{"compound": "trigonal MgCd2P2", "space_group": "P-3m1", "method": "PBEsol", "theoretical smallest direct gap [eV]": 0.567}
{"compound": "triclinic Sn2Pt2S6TeSe", "space_group": "P1", "method": "r2SCAN+D3(BJ)", "theoretical smallest direct gap [eV]": 0.948}
{"compound": "monoclinic H3PO4", "space_group": "Cm", "system": "at 1 GPa", "method": "r2SCAN+D4", "theoretical smallest direct gap [eV]": 7.108}
{"compound": "monoclinic Cd3BeS2Te2", "space_group": "Pm", "system": "+1.5% biaxial strain in the (001) plane", "method": "LC-ωPBE", "theoretical smallest direct gap [eV]": 6.082}
{"compound": "monoclinic Ta2O5", "space_group": "C2/m", "system": "-0.75% biaxial strain in the (010) plane", "method": "PBEsol", "theoretical smallest direct gap [eV]": 3.288, "lab value": "unstrained Ta2O5 (Amm2): band gap 4.0 eV (powder, diffuse reflectance)"}
{"compound": "Ca3AsBrCl2", "space_group": "P4/mmm", "system": "on the lattice of Ca3PBrCl2", "method": "BLYP", "theoretical smallest direct gap [eV]": 1.793}
{"compound": "rhombohedral CdHgZn3Te5", "space_group": "R3m", "method": "HSE06", "theoretical smallest direct gap [eV]": 1.169}
{"compound": "rhombohedral Zn4Be3S6Se", "space_group": "R3m", "method": "PBEsol", "theoretical smallest direct gap [eV]": 2.691}
{"compound": "SnGeSe2", "space_group": "Pmn21", "system": "+0.5% uniaxial strain along [100]", "method": "r2SCAN+rVV10", "theoretical smallest direct gap [eV]": 1.102}
{"compound": "orthorhombic CrSi2", "space_group": "Fddd", "system": "+3.38% shear strain between [010] and [100]", "method": "PBE0-1/3", "theoretical smallest direct gap [eV]": 2.188, "median energy of the optical transitions [eV]": 5.268, "lab value": "unstrained CrSi2 (P6222): smallest direct gap 0.67 eV (optical absorption)"}
{"compound": "trigonal Zn7HgSe7Te", "space_group": "P3m1", "system": "-1% uniaxial strain along [0001]", "method": "HSE06", "theoretical smallest direct gap [eV]": 1.192, "energy relative to the unstrained cell [meV/atom]": 0.833, "uniaxial stress, positive in tension [GPa]": -0.949}
{"compound": "orthorhombic Pb2MgSe3", "space_group": "Immm", "system": "+3% biaxial strain in the (001) plane", "method": "DD-r2SCANH", "theoretical smallest direct gap [eV]": 1.702}
{"compound": "monoclinic GeH3BCl5NSi", "space_group": "P2_1/m", "system": "at 1 GPa", "method": "evGW@r2SCAN", "theoretical smallest direct gap [eV]": 8.545}
{"compound": "ilmenite-type ZnGeO3", "method": "GLLB-SC", "theoretical smallest direct gap [eV]": 4.707}
{"compound": "tetragonal SrYF5", "space_group": "P4/mmm", "system": "on the lattice of SrLaF5", "method": "GW (G0W0 from PBEsol)", "theoretical smallest direct gap [eV]": 9.081}
{"compound": "triclinic C14H14N4O6", "space_group": "P-1", "system": "at 1.5 GPa", "method": "HSE06+D3(BJ)", "theoretical smallest direct gap [eV]": 3.519}
{"compound": "rhombohedral LiLa2NbO6", "space_group": "R3", "method": "PBE0", "theoretical smallest direct gap [eV]": 6.125}
{"compound": "tetragonal BaCrO4", "space_group": "I4_1/a", "system": "at 2.5 GPa", "method": "HSE06", "theoretical smallest direct gap [eV]": 4.196, "hole mass (harmonic mean over directions) [m_e]": 2.235, "lab value": "BaCrO4 (Pnma) at ambient pressure: band gap 2.6 eV"}
{"compound": "tetragonal CsMg4SbAs2", "space_group": "P4/mmm", "system": "+2% biaxial strain in the (100) plane, other dimensions held", "method": "rSCAN", "theoretical smallest direct gap [eV]": 1.343}
{"compound": "rhombohedral SrB2PbO6", "space_group": "R-3", "system": "+3% biaxial strain in the (0001) plane, other dimensions held", "method": "EV93", "theoretical smallest direct gap [eV]": 2.636}
{"compound": "tetragonal Tl3SeO4F", "space_group": "I4/mcm", "system": "-1.2% uniaxial strain along [001]", "method": "HSE06@PBE", "theoretical smallest direct gap [eV]": 4.147}
{"compound": "trigonal Mg2SiO4", "space_group": "P-3m1", "system": "-2.25% uniaxial strain along [1-100], other dimensions held", "method": "r2SCAN", "theoretical smallest direct gap [eV]": 5.784, "lab value": "unstrained Mg2SiO4 (forsterite, Pnma): band gap 8.7 eV (300 K, normal-incidence specular reflectance)"}
{"compound": "rutile SnO2", "space_group": "P4_2/mnm", "method": "B3PW91", "theoretical smallest direct gap [eV]": 2.714, "lab value": "band gap 3.5 eV (rutile)"}
{"compound": "rhombohedral InTlCl6", "space_group": "R-3", "method": "HSE06", "theoretical smallest direct gap [eV]": 2.471}
{"compound": "Hf4SnS9Se", "space_group": "P3m1", "system": "at 2 GPa", "method": "HSE06+D3", "theoretical smallest direct gap [eV]": 2.187, "hole mass (harmonic mean over directions) [m_e]": 0.316}
{"compound": "YBiO4", "space_group": "I41/amd", "system": "-2.4% biaxial strain in the (001) plane", "method": "HSE06", "theoretical smallest direct gap [eV]": 2.432}
{"compound": "CuHSe", "space_group": "Ama2", "method": "B3PW91", "theoretical smallest direct gap [eV]": 1.874, "median energy of the optical transitions [eV]": 5.807}
{"compound": "Sb2Sc2Se3Te3", "space_group": "R3m", "system": "-1.5% biaxial strain in the (0001) plane", "method": "r2SCANh", "theoretical smallest direct gap [eV]": 1.209}
{"compound": "SiTe2", "space_group": "I4/mcm", "method": "HSE06+D3", "theoretical smallest direct gap [eV]": 0.969, "hole mass (harmonic mean over directions) [m_e]": 1.140}
{"compound": "rhombohedral AsGaCl6", "space_group": "R-3", "method": "LMBJ", "theoretical smallest direct gap [eV]": 2.887}
{"compound": "orthorhombic Cd2GeO4", "space_group": "Pbam", "system": "on the lattice of Cd2SnO4", "method": "HSE06", "theoretical smallest direct gap [eV]": 1.634}
{"compound": "trigonal SrHOCl", "space_group": "P3m1", "method": "mBJ", "theoretical smallest direct gap [eV]": 7.558}